formula; symmetry; theory; remark; result; experiment
KNO2; Imm2, no. 44; DFT-PBEsol; -; V/N 18.4 Å³ per atom; KNO2 (Cm): volume 18.41 Å³/atom (diffraction)
Au; -; DFT (LDA); -; "N(E) within ~0.2 eV of EF 0.286 states/eV per atom; Fermi velocity averaged over the Fermi surface 13.30 10⁵ m/s"; -
CdZnSiO4; Pmc21; CHGNet 0.3.0 (machine-learned potential); without LO-TO splitting; top zone-centre optical mode 715 cm⁻¹; -
ordered Sc0.5Al0.5N; P3m1, no. 156; DFT-PBEsol; -; "density ρ 3.395 g/cm3; average nearest-neighbor distance 1.939 Å; a-axis lattice constant 3.326 Å; unit-cell edge length c 5.103 Å; ⟨dNN⟩ (Sc site, 4-fold coordination) 2.045 Å"; -